DFT results

formula, space group, expt., functional, remark, result
Pb6S5Se, C2/m, -, PET-OMat-S (machine-learned potential), -, cell volume per atom 28 Å^3/atom
GeSi3, Pmn21, "Si0.75Ge0.25 (diamond-type random alloy, Fd-3m): highest zone-centre phonon 502 cm⁻¹ (film, 300 K, Raman scattering)", GFN1-xTB (tight binding), without LO-TO splitting, top zone-centre optical mode 440 cm-1